Compound	Space group	Functional	Result	lab value
cubic VFeRuGe	F-43m, #216	r2SCAN	average Bader volume of V 9.5 Å^3; average Bader volume of Fe 11.5 Å^3; average Bader volume of Ru 16.6 Å^3; average Bader volume of Ge 13.8 Å^3	-
monoclinic MnGa2AlS6	C2/c, #15	r2SCAN	bulk modulus B0 80 GPa	-
triclinic FrCo(SO4)2	P-1, #2	r2SCAN+U shifted to the HSE06 gap	computed excess of the optical onset over the energy gap 0.03 eV; photon energy at which the direct absorption coefficient reaches 10 μm⁻¹ 2.87 eV; direct absorption coefficient at 589 nm 0.00 per μm; theoretical maximum power conversion efficiency of a 0.5 μm thick solar cell from direct absorption 8.2 %	-
tetragonal Cs2InV2F7	I4/mmm, #139	r2SCAN+U	shortest V–F bond length 2.08 Å; shortest In–F bond length 2.98 Å; shortest Cs–F bond length 3.00 Å	-
orthorhombic Sr2AuZn2	Amm2, #38	r2SCAN	shortest Au–Zn bond length 2.71 Å; closest Zn–Zn contact distance 2.77 Å; shortest Sr–Zn bond length 3.20 Å; shortest Sr–Au bond length 3.22 Å	-
tetragonal FePt9Sn2	P4/mmm, #123	r2SCAN	max. atomic-sphere spin moment ms 3.68 μ_B	-
FeOCl-type ZrNCl	-	HSE06	computed band gap Eg 2.9 eV	ZrNCl (R-3m): band gap 2.5 eV
monoclinic Tl3In2Br5	C2/m, #12	r2SCAN+rVV10	shortest In–Br bond length 3.28 Å; shortest Tl–Br bond length 3.30 Å	-